Formula  Symmetry  Theory  Calculated band gap [eV]  measured
BaHNa  P4/nmm, No. 129  HSE06  0.00  -
C11H10N2O3  P-1, No. 2  r²SCAN+rVV10  2.48  -
Au3BiCa2Ga4  P-4m2, No. 115  r²SCAN  0.00  -
LaNiO4Sr  Cmcm, No. 63  HSE06  0.00  -
As3Au3Ba  Pm-3n, No. 223  HSE06  0.00  -
cryolite-type F6GaNa3  -  HSE06  8.60  -
C30H26F8N4O2  P-1, No. 2  HSE06  4.17  -
Na2InPaTe4  P2/m  HSE06  0.00  -
Na2HgNiF7  Imma  HSE06  3.29  -
Au2Ba5OPd  Cmc2_1, No. 36  r²SCAN  0.00  -
Mg2Zr2Ag  I4/mmm  r²SCAN  0.00  -
Tl3Mg2NiF9  P-3m1  HSE06  4.88  -
SSeTeZr  P2_1/m, No. 11  r²SCAN+rVV10  0.00  -
Ca2F2Te  I4/mmm, No. 139  HSE06  2.26  -
CuPd2S4  Fd-3m  r²SCAN  0.00  -
KNiPaS3  Cmcm, No. 63  HSE06  1.54  -
KYGeS3  P21/m  HSE06  1.72  -
Ba2S3Zn  Pnma, No. 62  HSE06  2.91  band gap = 3.18 eV (powder, optical absorption spectrum)
CuNi2O6Te  P1, No. 1  r²SCAN+U  1.45  -
IrLa3Te2  Fddd, No. 70  HSE06  0.00  -
AgBaLaS2Se  Cmcm, No. 63  HSE06  2.53  -
BaCr9Ga3O19  P6_3mc, No. 186  HSE06  3.68  -
MnO6PoSb  Cc, No. 9  HSE06  2.56  -
Cs4F6Mn  R-3c, No. 167  HSE06  4.54  -